DFT results

With DFT (LDA), we obtain for Co4Al3Fe (space group P4/mmm) (remark: doubtful: it includes the strain energy of another functional's geometry) an E<sub>form</sub> of -0.45 eV/atom.
Calculations on tetragonal O2 Pb1 Sn1 Te1 (space group I4mm, #107) with DFT-PBE yield a V/N of 21.1 Å³/atom.
With revTPSS, we obtain for HfZrW2Re2 (space group Imm2) (remark: doubtful: it includes the strain energy of another functional's geometry) an E<sub>form</sub> of -0.26 eV/atom.
Calculations on tetragonal Ag1 Co2 (space group I4/mcm, #140) with DFT-PBEsol yield a density ρ of 9.008 g/cm^3, an average nearest-neighbour interatomic distance of 2.260 Å, a lattice parameter a of 5.717 Å, a unit cell dimension c of 5.092 Å and a mean Ag-site bond distance (CN = 10) of 2.570 Å.
Calculations on tetragonal Hf1 N2 V1 (space group P4/mmm, #123) (-2.4% uniaxial strain along [100]) with DFT-PBE (remark: not the ground state; doubtful) yield a strain energy of 7.607 meV per atom.
Calculations on tetragonal Al1 Mg1 Si1 (space group P4/nmm, #129) with SevenNet-l3i5 (machine-learned potential) yield a frequency of the lowest Γ-point optical mode (negative values denote imaginary frequencies) of 70.17 cm^-1.
Calculations on monoclinic Eu1 Ga1 O3 (space group C2/m, #12) (+1.6% uniaxial strain along [100]) with DFT-PBEsol yield a total magnetic moment per atom of 1.20 Bohr magnetons per atom.
Calculations on trigonal C1 Ge2 Si1 (space group P3m1, #156) with GFN1-xTB (tight binding) yield a V/N of 18.2 Å³/atom.
With DFT-PBE, we obtain for rhombohedral Ca1 H6 Hf1 (space group R-3m, #166) a density ρ of 6.107 g/cm^3, an average nearest-neighbour interatomic distance of 1.995 Å, a lattice parameter a of 3.462 Å, a unit cell dimension c of 17.65 Å and a mean Ca-site bond distance (CN = 14) of 2.393 Å.
With DFT-PBEsol, we obtain for zinc-blende ZnS (+1.5% biaxial strain in the (001) plane) a V/N of 19.4 Å³/atom. Experimentally, unstrained ZnS (F-43m) has a volume of 20.51 Å³/atom (diffraction).
Calculations on tetragonal Ba2 Bi1 Nb1 O6 (space group P4/mmm, #123) with MACE-MPA-0 (machine-learned potential) yield a second-order elastic constant C<sub>44</sub> of 30.86 GPa, an isotropic Poisson ratio (VRH) of 0.297, a longitudinal sound velocity v<sub>l</sub> (polycrystalline) of 5.020 km/s, a transverse elastic wave velocity in the polycrystal of 2.697 km/s and a Θ<sub>D</sub> (elastic) of 353.0 K.
Calculations on fluorite-type PtAl2 (space group Fm-3m) with MACE-MPA-0 (machine-learned potential) yield a bulk modulus of 117 GPa.
With DFT-PBE, we obtain for tetragonal ordered Sn<sub>0.5</sub>Si<sub>0.5</sub>C (space group P-4m2, #115) (+1.6% uniaxial strain along [100]) a CBM effective mass of 0.31 m0.
With vdW-DF-cx, we obtain for rhombohedral Ca1 N1 Te3 (space group R-3, #148) (remark: doubtful: it includes the strain energy of another functional's geometry) an E<sub>form</sub> of -0.18 eV/atom.
Calculations on rhombohedral Cd3 Ga1 In1 O6 (space group R3m, #160) with DFT-PBEsol yield a V/N of 14.4 Å³/atom.
Calculations on L21 Ru<sub>2</sub>FeSn (-1.2% biaxial strain in the (001) plane) with DFT-PBEsol yield a total magnetic moment per atom of 1.02 Bohr magnetons per atom. In experiments on unstrained Ru2FeSn (Heusler, Fm-3m), the saturation moment per atom is 0.825 μB (77 K, in a field of 7 kOe).